1. Ca2Pt2Zn [Immm]: HSE06 hybrid DFT V/N 21 Å³/atom
2. LaCePt8 [P4/mmm], periodic 1/1 multilayer: HSE03 V/N 19 Å³/atom
3. Zn4S2SeTe [I-4]: HSE06 hybrid DFT V/N 23 Å³/atom
4. Hf4GaGe [P4/nbm], periodic 1/1 multilayer: r2SCAN meta-GGA V/N 19 Å³/atom
5. MnCuCo4Sn2 [P4/mmm], periodic 1/1 multilayer: SevenNet-l3i5 (machine-learned potential) V/N 13 Å³/atom
6. rock-salt CdTe [Fm-3m]: AM05 V/N 27 Å³/atom [measured: CdTe (F-43m): volume 34.01 Å³/atom (diffraction)]
7. Ti4Zn2ON [C2/m], periodic 2/2 multilayer: DFT (PBEsol) V/N 12 Å³/atom
8. Pd2NiPtSi2 [P-4m2], periodic 1/1 multilayer: r2SCAN meta-GGA V/N 14 Å³/atom